LaBi2O4Cl (P4/mmm) / HSE06 / calculated minimum vertical band gap: 2.835 eV [experiment: LaBi2O4Cl (P21/c): band gap = 2.79 eV (powder, optical absorption edge)]
As2PSc6Se3 (C2/m, #12), -1.2% uniaxial strain along [100] / LDA / V/N: 18.7 A^3/atom